Computed values

[HSE06 hybrid DFT] BiScO2Te (I4mm): computed lowest direct band-gap energy E_dir = 2.202 eV
[HSE06@PBE] SnGeSe2 (Pmc21), -1.5% biaxial strain in the (001) plane: computed lowest direct band-gap energy E_dir = 1.228 eV
[HSE06@PBE] KC (I4_1/acd): computed lowest direct band-gap energy E_dir = 4.513 eV
[HSE06@PBE] SiPBr (Ima2), uniaxial strain ∥ [001]: +3%, transverse dimensions constant: computed lowest direct band-gap energy E_dir = 2.002 eV
[HSE06 hybrid DFT] wurtzite BP: computed lowest direct band-gap energy E_dir = 3.635 eV [lab value: BP (F-43m): smallest direct gap = 4.25 eV (film, photo- and electroreflectance)]
[DFT-LDA] GeSi3 (Fmm2), under biaxial strain of -1% in the (100) plane (remark: doubtful: the gap is so narrow that the bands may be crossed or inverted): computed lowest direct band-gap energy E_dir = 0.114 eV
[MS2] Zn5HgS6 (P3m1): computed lowest direct band-gap energy E_dir = 1.333 eV
[DFT-LDA] VNbTa2O10 (Pm): computed lowest direct band-gap energy E_dir = 1.192 eV
[PBE+SOC] Zr3S5Te, sheet (remark: doubtful: the gap is so narrow that the bands may be crossed or inverted): computed lowest direct band-gap energy E_dir = 0.210 eV
[PBE0] TiSi2O6 (C222): computed lowest direct band-gap energy E_dir = 6.869 eV
[GGA-PBEsol] MoWS4 (P-6m2), applied [1-100]–[0001] shear of +5.4%: computed lowest direct band-gap energy E_dir = 1.551 eV [lab value: unstrained Mo0.5W0.5S2 (alloy, 2H, P63/mmc): smallest direct gap = 1.94 eV (80 K, reflectance spectroscopy)]
[PBE0] Mo4SSe7 (Pm): computed lowest direct band-gap energy E_dir = 2.369 eV
[GW (G0W0@PBE)] Sn2Ge2SeTe3 (Pm), +1% (001) biaxial strain, out-of-plane dimension fixed: computed lowest direct band-gap energy E_dir = 0.805 eV
[PBE0] wurtzite InAs (P63mc): computed lowest direct band-gap energy E_dir = 0.771 eV [lab value: InAs (wurtzite, P63mc): band gap = 0.48 eV (nanostructure, 10 K, polarized photocurrent spectroscopy)]
[rVV10] ScIn2GaO6 (P-6m2): computed lowest direct band-gap energy E_dir = 1.592 eV
[GGA-PBE] NbNaS2 (P6_3/mmc), -3.6% (10-10) biaxial strain, out-of-plane dimension fixed: computed lowest direct band-gap energy E_dir = 1.489 eV